Calculated properties

In experiments on MoNiO4 (C2/m), the band gap is 2.35 eV (monoclinic alpha-MoNiO4, powder, UV-Vis absorption). With r2SCAN+DMFT at 600 K, paramagnetic, we obtain for α-MoNiO₄ a largest DMFT instantaneous local moment m_inst along the spin quantisation axis of 1.89 μB, a largest long-lived local moment of the paramagnet along a single axis from dynamical mean-field theory of 1.84 μB and a paramagnetic DFT+DMFT gap of 3.3 eV.